1. Sc$_{4}$AlInN$_{6}$ (Pm): DFT (PBEsol) mass per unit volume 5.127 g/cm^3, average nearest-neighbor distance 2.185 angstrom, a 5.418 angstrom, b lattice parameter 3.150 angstrom, unit-cell parameter c 7.699 angstrom, β (conventional cell) 90.53 degrees
2. CoRhNiAl$_{3}$ (P4mm): DFT (PBEsol) mass per unit volume 6.904 g/cm^3, average nearest-neighbor distance 2.486 angstrom, a 2.909 angstrom, unit-cell parameter c 8.569 angstrom, Co-site bond length averaged over the 14 nearest neighbours 2.648 angstrom
3. Mg$_{5}$HgS$_{6}$ (P3m1): DFT (PBEsol) mass per unit volume 3.094 g/cm^3, average nearest-neighbor distance 2.458 angstrom, a 4.052 angstrom, unit-cell parameter c 19.42 angstrom, Mg-site bond length averaged over the 4 nearest neighbours 2.453 angstrom
4. MgSc2ZrO6 (P21/c): DFT (PBEsol) mass per unit volume 4.564 g/cm^3, average nearest-neighbor distance 2.037 angstrom, a 7.714 angstrom, b lattice parameter 5.181 angstrom, unit-cell parameter c 5.494 angstrom, β (conventional cell) 92.52 degrees
5. CSi$_{7}$ (Cm): DFT (PBEsol) mass per unit volume 2.517 g/cm^3, average nearest-neighbor distance 2.130 angstrom, a 12.14 angstrom, b lattice parameter 3.630 angstrom, unit-cell parameter c 6.345 angstrom, β (conventional cell) 100.1 degrees
6. marcasite-type RuAs2 (Pnnm): DFT (PBEsol) mass per unit volume 8.380 g/cm^3, average nearest-neighbor distance 2.434 angstrom, a 5.431 angstrom, b lattice parameter 6.171 angstrom, unit-cell parameter c 2.967 angstrom, As-site bond length averaged over the 6 nearest neighbours 2.634 angstrom [expt.: density = 8.25 g/cm³ (anduoite (marcasite type)), a = 5.41, b = 6.17 Å (on the paper's own axes)]
7. InGa2Sb3 (Cmc21): DFT (PBEsol) mass per unit volume 5.631 g/cm^3, average nearest-neighbor distance 2.675 angstrom, a 13.20 angstrom, b lattice parameter 7.630 angstrom, unit-cell parameter c 7.254 angstrom, Sb-site bond length averaged over the 4 nearest neighbours 2.707 angstrom
8. Hg$_{2}$SSe (R3m): DFT (PBE) mass per unit volume 7.360 g/cm^3, average nearest-neighbor distance 2.626 angstrom, a 4.337 angstrom, Hg-site bond length averaged over the 4 nearest neighbours 2.658 angstrom
9. S (P3221): PBE+D3(BJ) mass per unit volume 2.234 g/cm^3, average nearest-neighbor distance 2.077 angstrom, unit-cell parameter c 4.410 angstrom, S-site bond length averaged over the 2 nearest neighbours 2.077 angstrom [expt.: S (rhombic α, Fddd): density = 2.07 g/cm³ (293 K)]
10. FeAl (Pm-3m), +1% biaxial strain in the (001) plane: DFT (PBE) mass per unit volume 5.691 g/cm^3, average nearest-neighbor distance 2.504 angstrom, distance from iron to the closest atom in its first coordination shell 2.504 angstrom, longest Fe–X distance (X = first-shell neighbor) 2.504 angstrom, relative change in the (001) interplanar spacing -1.114 % [expt.: unstrained FeAl (Pm-3m): density = 5.6 g/cm³]
11. LiV$_{2}$O$_{4}$ spinel, -1.5% biaxial strain in the (001) plane: r2SCAN meta-GGA mass per unit volume 4.198 g/cm^3, average nearest-neighbor distance 1.924 angstrom, distance from lithium to the closest atom in its first coordination shell 1.910 angstrom, longest Li–X distance (X = first-shell neighbor) 1.910 angstrom, relative change in the (001) interplanar spacing 1.489 %
12. SiSe$_{2}$ (Ibam): PBE+D3(BJ) mass per unit volume 3.819 g/cm^3, average nearest-neighbor distance 2.297 angstrom, a 5.854 angstrom, b lattice parameter 9.469 angstrom, unit-cell parameter c 5.838 angstrom, Se-site bond length averaged over the 2 nearest neighbours 2.297 angstrom [expt.: density = 3.65 g/cm³, a = 5.76, b = 6.03, c = 9.76 Å (diffraction, on the paper's own axes)]
13. Hf$_{4}$ZrC$_{4}$O (R3m): DFT (PBE) mass per unit volume 11.49 g/cm^3, average nearest-neighbor distance 2.283 angstrom, a 3.292 angstrom, unit-cell parameter c 40.15 angstrom, O-site bond length averaged over the 6 nearest neighbours 2.389 angstrom
14. marcasite FeTe$_{2}$ (Pnnm): DFT (PBEsol) mass per unit volume 8.451 g/cm^3, average nearest-neighbor distance 2.515 angstrom, a 5.175 angstrom, b lattice parameter 6.162 angstrom, unit-cell parameter c 3.834 angstrom, Te-site bond length averaged over the 4 nearest neighbours 2.623 angstrom [expt.: density = 8.094 g/cm³ (300 K), a = 5.29, b = 6.27, c = 3.86 Å (on the paper's own axes)]
15. CdZnO$_{2}$ (P3m1): DFT (PBE) mass per unit volume 5.951 g/cm^3, average nearest-neighbor distance 2.050 angstrom, a 3.443 angstrom, unit-cell parameter c 5.703 angstrom, Cd-site bond length averaged over the 4 nearest neighbours 2.200 angstrom
16. La$_{2}$CdPb (Amm2): DFT (PBE) mass per unit volume 7.468 g/cm^3, average nearest-neighbor distance 3.226 angstrom, a 4.674 angstrom, b lattice parameter 4.692 angstrom, unit-cell parameter c 12.11 angstrom, Pb-site bond length averaged over the 2 nearest neighbours 3.077 angstrom
17. AgInI$_{4}$ (R-3m): PBE+D3(BJ) mass per unit volume 6.044 g/cm^3, average nearest-neighbor distance 3.013 angstrom, a 4.218 angstrom, unit-cell parameter c 78.14 angstrom, Ag-site bond length averaged over the 6 nearest neighbours 2.951 angstrom
18. In$_{2}$NAs (I-42d): DFT (PBEsol) mass per unit volume 6.368 g/cm^3, average nearest-neighbor distance 2.293 angstrom, a 5.566 angstrom, unit-cell parameter c 10.72 angstrom, N-site bond length averaged over the 4 nearest neighbours 2.185 angstrom
19. fluorite-type SnO2 (Fm-3m): DFT (PBEsol) mass per unit volume 7.593 g/cm^3, average nearest-neighbor distance 2.204 angstrom, a 5.090 angstrom, Sn-site bond length averaged over the 8 nearest neighbours 2.204 angstrom [expt.: SnO2 (cassiterite, P42/mnm): density = 6.99 g/cm³ (gem-quality mineral)]
20. Pb2YTaS6 (C2/m): DFT (PBE) mass per unit volume 5.904 g/cm^3, average nearest-neighbor distance 2.570 angstrom, a 11.94 angstrom, b lattice parameter 7.073 angstrom, unit-cell parameter c 7.118 angstrom, β (conventional cell) 124.9 degrees
21. Sn$_{2}$C$_{5}$Si (P3m1): r2SCAN meta-GGA mass per unit volume 5.461 g/cm^3, average nearest-neighbor distance 1.780 angstrom, a 3.240 angstrom, unit-cell parameter c 10.89 angstrom, C-site bond length averaged over the 4 nearest neighbours 1.923 angstrom
22. Al$_{2}$TeSe (R3m): PBE+D3(BJ) mass per unit volume 3.939 g/cm^3, average nearest-neighbor distance 2.549 angstrom, a 3.903 angstrom, unit-cell parameter c 24.97 angstrom, Al-site bond length averaged over the 4 nearest neighbours 2.565 angstrom
23. cubic SrCrO$_{3}$: DFT (PBEsol) mass per unit volume 5.745 g/cm^3, average nearest-neighbor distance 2.049 angstrom, a 3.785 angstrom, Cr-site bond length averaged over the 6 nearest neighbours 1.893 angstrom [expt.: a = 3.818 Å (cubic perovskite)]
24. SrPbTiSnO$_{6}$ (Pmmm): DFT (PBEsol) mass per unit volume 7.295 g/cm^3, average nearest-neighbor distance 2.132 angstrom, a 4.005 angstrom, b lattice parameter 5.619 angstrom, unit-cell parameter c 5.638 angstrom, Pb-site bond length averaged over the 12 nearest neighbours 2.832 angstrom
25. AgInTe$_{2}$ (P-4m2): r2SCAN meta-GGA mass per unit volume 5.830 g/cm^3, average nearest-neighbor distance 2.794 angstrom, a 4.548 angstrom, unit-cell parameter c 6.581 angstrom, shortest distance between silver and a neighbouring atom 2.781 angstrom [expt.: AgInTe2 (chalcopyrite, I-42d): density = 6.12 g/cm³ (X-ray)]
26. ZrGe3O8 (Cm): DFT (PBEsol) mass per unit volume 5.263 g/cm^3, average nearest-neighbor distance 1.897 angstrom, a 10.34 angstrom, b lattice parameter 3.785 angstrom, unit-cell parameter c 7.546 angstrom, β (conventional cell) 110.9 degrees
27. FePdNi (Imm2): DFT (PBEsol) mass per unit volume 9.992 g/cm^3, average nearest-neighbor distance 2.526 angstrom, a 2.634 angstrom, b lattice parameter 3.493 angstrom, unit-cell parameter c 7.983 angstrom, Pd-site bond length averaged over the 12 nearest neighbours 2.602 angstrom
28. YScAl$_{2}$N$_{4}$ (C2): DFT (PBEsol) mass per unit volume 4.725 g/cm^3, average nearest-neighbor distance 2.088 angstrom, a 6.267 angstrom, b lattice parameter 12.61 angstrom, unit-cell parameter c 5.348 angstrom, β (conventional cell) 125.8 degrees
29. YSc2AlN4 (P2): DFT (PBE) mass per unit volume 4.560 g/cm^3, average nearest-neighbor distance 2.107 angstrom, a 5.497 angstrom, b lattice parameter 6.588 angstrom, unit-cell parameter c 5.507 angstrom, β (conventional cell) 107.0 degrees
30. AlN (P6$_{3}$/mmc), started as NiAs type: r2SCAN meta-GGA mass per unit volume 4.024 g/cm^3, average nearest-neighbor distance 2.038 angstrom, a 2.838 angstrom, unit-cell parameter c 4.849 angstrom, shortest distance between aluminum and a neighbouring atom 2.038 angstrom [expt.: AlN (hexagonal, P63mc): density = 3.25 g/cm³ (293 K)]
31. PbHgS$_{2}$ (P3m1): rVV10 mass per unit volume 6.260 g/cm^3, average nearest-neighbor distance 2.668 angstrom, a 4.281 angstrom, unit-cell parameter c 7.886 angstrom, mean distance between the S site and its first-shell neighbors 2.695 angstrom
32. CaMgBiF (P4/nmm): r2SCAN meta-GGA mass per unit volume 5.423 g/cm^3, average nearest-neighbor distance 2.668 angstrom, a 4.391 angstrom, unit-cell parameter c 9.287 angstrom, Mg-site bond length averaged over the 8 nearest neighbours 3.003 angstrom